{"compound": "Hg₄Te₃Se", "space_group": "P4̄3m", "method": "GGA-PBEsol", "bulk modulus K [GPa]": 44}
{"compound": "NiAs-type PtBi", "space_group": "P63/mmc", "method": "GGA-PBE", "volume per atom [Å³/atom]": 24, "measured": "volume = 22.13 Å³/atom (diffraction)"}
{"compound": "ZB InP", "system": "under biaxial strain of +2% in the (111) plane", "method": "GW (G0W0@PBE)", "theoretical Eg (direct) [eV]": 0.945, "measured": "unstrained InP (zincblende, F-43m): band gap = 1.34 eV (300 K, direct)"}
{"compound": "B4 ZnO", "system": "at a pressure of 4 GPa", "method": "PBE+D3", "volume per atom [Å³/atom]": 12, "measured": "ZnO (P63mc) at ambient pressure: volume = 11.90 Å³/atom (293 K, diffraction)"}
{"compound": "C", "space_group": "Fd3̄m", "system": "at a pressure of 6 GPa", "method": "LCBOP (force field)", "volume per atom [Å³/atom]": 6, "measured": "C (Fd-3m) at ambient pressure: volume = 5.67 Å³/atom (323 K, diffraction)"}
{"compound": "rutile SnO₂", "space_group": "P4₂/mnm", "system": "at a pressure of 3 GPa", "method": "GGA-PBE", "CBM effective mass [m0]": 0.19, "measured": "SnO2 (P42/mnm) at ambient pressure: electron mass = 0.3 m_e (density-of-states)"}
{"compound": "hcp Cd", "method": "GGA-PBEsol", "volume per atom [Å³/atom]": 21, "measured": "volume = 21.59 Å³/atom (diffraction)"}
{"compound": "rhombohedral Bi", "system": "at a pressure of 1 GPa", "method": "PET-OMAD-S (machine-learned potential)", "volume per atom [Å³/atom]": 33, "measured": "Bi (R-3m) at ambient pressure: volume = 35.38 Å³/atom (diffraction)"}
{"compound": "B2 CoAl", "space_group": "Pm3̄m", "method": "r²SCAN", "electronic density of states near the Fermi level (within about 0.2 eV) [states/eV per atom]": 0.358, "mean magnitude of the group velocity on the Fermi surface [10⁵ m/s]": 3.263, "ħω_p (directional average) [eV]": 3.828, "bulk resistivity × MFP, directional mean [10⁻¹⁶ Ω m²]": 19.40}
{"compound": "Li₃Cu", "space_group": "Pm3̄m", "method": "r²SCAN", "remark": "doubtful: it includes the strain energy of another functional's geometry", "formation enthalpy [eV/atom]": 0.1}
{"compound": "CaPb3Se4", "space_group": "Pm-3m", "method": "GGA-PBE", "volume per atom [Å³/atom]": 29}
{"compound": "pyrite-type CuS₂", "method": "PET-OMAD-S (machine-learned potential)", "formation enthalpy [eV/atom]": -0.2}
{"compound": "rock-salt CaTe", "system": "at a pressure of 0.5 GPa", "method": "LDA", "CBM effective mass [m0]": 0.29}
{"compound": "CsCl-type MgRh", "method": "GGA-PBEsol", "bulk modulus K [GPa]": 129}
{"compound": "Pt₂Ga₃", "space_group": "P3̄m1", "method": "SCAN", "electronic density of states near the Fermi level (within about 0.2 eV) [states/eV per atom]": 0.203}
{"compound": "B2 OsSi", "method": "GGA-PBE", "formation enthalpy [eV/atom]": -0.3, "measured": "OsSi (P213): formation enthalpy = -65.2 kJ/mol (298 K)"}